Q: What does SevenNet-0+D3(BJ) (machine-learned potential) give for MgAl2S4 (space group R-3m)?
A: The V/N is 20.3 Å³/atom.
Measurements on MgAl2S4 (Pnma) find a volume of 19.10 Å³/atom (diffraction).